Calculated properties

| Crystal | Symmetry | Method | Remark | Result | expt. |
|---|---|---|---|---|---|
| HfS2 | Pca21 | rMS-RPBEl | - | formation energy -1.34 eV per atom | - |
| M-type LuTaO4 | C2/c | HSE06 | - | atomic volume 11.9 Å3/atom | LuTaO4 (P2/c): volume 11.92 Å³/atom (diffraction) |
| Hf$_2$RuCu | P4/mmm, tetragonal | GGA-PBEsol | - | density 13.14 g/cm³; mean nearest-neighbour distance 2.776 angstrom; a 3.190 angstrom; unit cell dimension c 6.479 angstrom; average nearest-neighbor distance at the 8-coordinate Cu site 2.779 angstrom | - |
| Ti$_3$NiPd$_2$Ge$_3$ | Amm2, orthorhombic | mBEEF | - | atomic volume 14.7 Å3/atom | - |
| AlGa3TeSe2S | Pm | r2SCAN+D3(BJ) | - | formation energy -0.66 eV per atom | - |
| TaAg$_2$Al$_3$ | P4mm, tetragonal | SOGGA11 | doubtful: the cell is unstable against strain in DFT | stiffness matrix element C11 183.5 GPa; stiffness matrix element C12 56.91 GPa; stiffness matrix element C13 51.27 GPa; stiffness matrix element C33 122.5 GPa; stiffness matrix element C44 -45.08 GPa | - |
| K$_5$AuO$_2$Te | P4/mmm, tetragonal | r²SCAN | - | softest optical mode frequency at q = 0 (negative if unstable) 60.63 cm^-1 | - |
| WIr$_3$ | Pm$\bar{3}$m, cubic | r²SCAN | - | density 21.67 g/cm³; mean nearest-neighbour distance 2.742 angstrom; a 3.877 angstrom; average nearest-neighbor distance at the 12-coordinate W site 2.742 angstrom | - |